Ge4Se7F2 [C2] by HSE06 → calculated electronic band gap 2.48 eV
LaPtGe [I4₁md] by PBEsol → bulk elastic modulus 111 GPa [measured: bulk modulus = 144 GPa (tetragonal, non-centrosymmetric ordered alpha-ThSi2 type, 300 K, high-pressure synchrotron powder XRD)]
Nb₄Mo₇Au₆Si₂₀ [I4/mmm] by r2SCAN → modulus of elasticity in shear 115 GPa, modulus of elasticity 288 GPa
SmSn₂O₃Cl [P4/nmm] by r2SCAN+rVV10 → ΔH_f -2.30 eV/atom
WMo₂Te₆ [P2₁/m] by r2SCAN+rVV10 → net magnetization 0.00 Bohr magnetons per atom
Al₂Ge₂TeO₁₀ [P4₂/mnm] by r2SCAN+rVV10 → ΔE vs. competing phases 22 meV atom⁻¹
Ba₃Th₂Ge₃ [P6₃/mcm], (112̄0) facet by r2SCAN+rVV10 → vacuum work function 2.91 eV
K2SrTeI2 [Ibam] by r2SCAN → ΔH_f -1.78 eV/atom
B₁₁C₁₂N₉ [P6̄m2] by r2SCAN → ρ 2.13 g/cm3, ΔE vs. competing phases 50 meV atom⁻¹, atomization energy per atom 7.07 eV/atom
Ag₅Bi₄Se₄S₅ [I4/mmm], (2 1 1) facet by r2SCAN+rVV10 → vacuum work function 4.70 eV
HfCu₃ [P6₃/mmc], (101̄0) facet by r2SCAN → vacuum work function 4.35 eV
CsYSc₄Zr₂N₈ [R3̄m] by r2SCAN → ρ 5.41 g/cm3, ΔE vs. competing phases 51 meV atom⁻¹, atomization energy per atom 6.25 eV/atom
HfV2O7 [C2], interstitial He by r2SCAN → change in total cell magnetisation on addition of one helium atom 0.00 μ_B
Sc₂AuN [R3̄m] by r2SCAN → calculated electronic band gap 0.00 eV
Ag₈Cd₃MnSn₄Te₁₂S₄ [Pm] by r2SCAN+rVV10 → maximum atomic magnetic moment μ_max 4.18 μ_B, spontaneous magnetization 0.00 T, energy by which FM order is favored over the best competing order -9 meV per magnetic atom
Be₁₀Ge₃Te₁₆ [P4̄3n], neutral missing Ge atom by r2SCAN+rVV10 → ΔM_tot per vacancy 0.00 μ_B
TiSb2 [Pnnm], (010) surface by r2SCAN+rVV10 → surface energy σ 0.95 J m-2
Rh₂TaIn [I4/mmm], (2 1 3) facet by r2SCAN → vacuum work function 4.50 eV
V₂Mo₂O₁₁ [P2₁/m] by r2SCAN → ρ 4.12 g/cm3, ΔE vs. competing phases 33 meV atom⁻¹, atomization energy per atom 5.68 eV/atom
EuGa₁₈B₅ON₂₃ [P1] by r2SCAN → ΔH_f -0.67 eV/atom
alpha-tellurium(IV) oxide [P4₁2₁2], (1 1 2) facet by r2SCAN+rVV10 → surface energy σ 0.71 J m-2
K2NiF4-type dicalcium germanate by HSE06 → calculated direct band gap 5.61 eV
MgSO4 [Cmcm] by r2SCAN0 → calculated direct band gap 9.34 eV, ρ 3.07 g/cm3, ΔE vs. competing phases -83 meV atom⁻¹ [measured: density = 2.96 g/cm³ (orthorhombic)]
CsCuMo3O10 [Pnma] by r2SCAN+U → bulk elastic modulus 63 GPa
stannite Cu2HgSnSe4 [I-42m] by r2SCAN → volume per atom 24.7 Å³ per atom [measured: volume = 24.25 Å³/atom (diffraction)]
Sc₇Hf₁₂TiMo₄N₂₄ [P1], (1 1 1̄) facet by r2SCAN → surface energy σ 2.12 J m-2
Li₂CO₃·H₂O [C2/c] by HSE06+D3 → calculated direct band gap 7.26 eV, ρ 1.90 g/cm3, ΔE vs. competing phases 23 meV atom⁻¹
CaCO₃·H₂O [Cmcm] by r2SCAN+rVV10 → ρ 2.38 g/cm3, ΔE vs. competing phases 59 meV atom⁻¹, atomization energy per atom 5.14 eV/atom
KBaWN₃ [Cmce] by derived from HSE06, and from the study of doping limits (r2SCAN, against HSE06's band edges) → width of the Fermi-level window between the doping limits 1.91 eV
Cu₂MgZrO₄ [Pbcm], (0 1 0) facet by r2SCAN → surface energy σ 0.89 J m-2
MnVW₄Se₁₂ [P1], (0 0 1) facet by r2SCAN+rVV10 → surface energy σ 0.18 J m-2
Ag₄AuRu₃(SO₄)₈ [P1̄] by r2SCAN → volume per atom 13.0 Å³ per atom